First-principles data

[DFT (PBEsol)] Li3Al2 (R-3m): bulk resistivity at room temperature = 9.9 μΩ-cm
[DFT (PBEsol)] elemental lithium (Li) (Im-3m): bulk resistivity at room temperature = 11.1 μΩ-cm [observed: resistivity = 8.47 μΩ cm (273 K, electrical conductivity)]
[DFT (PBEsol)] β-molybdenum monoboride: bulk resistivity at room temperature = 12.5 μΩ-cm [observed: resistivity = 25 μΩ cm (β, 298 K)]
[DFT (PBEsol)] Zr2TaHfN4 (P-6m2): bulk resistivity at room temperature = 26.4 μΩ-cm
[DFT (r2SCAN)] hexagonal magnesium diboride: bulk resistivity at room temperature = 6.6 μΩ-cm [observed: resistivity = 16 μΩ cm (single crystal, 270 K, approximate)]
[DFT (PBEsol)] rocksalt zirconium(IV) carbide: bulk resistivity at room temperature = 16.1 μΩ-cm [observed: resistivity = 68 μΩ cm]
[DFT (r2SCAN)] body-centered cubic molybdenum, +3% uniaxial strain along [111], other dimensions held: bulk resistivity at room temperature = 6.1 μΩ-cm [observed: unstrained Mo (bcc, Im-3m): resistivity = 5.4 μΩ cm (293 K)]
[DFT (r2SCAN)] indium(II) telluride-II, at 8 GPa: bulk resistivity at room temperature = 11.1 μΩ-cm
[DFT (r2SCAN)] bcc elemental barium, -1.2% uniaxial strain along [111]: bulk resistivity at room temperature = 24.6 μΩ-cm [observed: unstrained Ba (Im-3m): resistivity = 35 μΩ cm]
[DFT (r2SCAN)] cubic Laves phase LuAl2 (Fd-3m): bulk resistivity at room temperature = 21.4 μΩ-cm
[DFT (PBEsol)] B2 MgAu: bulk resistivity at room temperature = 5.7 μΩ-cm
[DFT (PBEsol)] AuGa2 (Fm-3m): bulk resistivity at room temperature = 9.6 μΩ-cm [observed: resistivity = 12.9 μΩ cm (293 K, quoted from Jan and Pearson)]
[DFT (r2SCAN)] AuCu3-type YIn3: bulk resistivity at room temperature = 13.2 μΩ-cm [observed: resistivity = 8 μΩ cm (single crystal, 295 K, four-wire resistance)]
[DFT (PBEsol)] Hf2CO (R-3m): bulk resistivity at room temperature = 17.2 μΩ-cm
[DFT (PBEsol)] D022 TiAl3 (I4/mmm), -1% uniaxial strain along [110]: bulk resistivity at room temperature = 9.5 μΩ-cm [observed: TiAl3 (I4/mmm): resistivity = 20 μΩ cm (film, approximate value)]
[DFT (PBEsol)] ordered Ta0.5Nb0.5C (P-3m1): bulk resistivity at room temperature = 31.3 μΩ-cm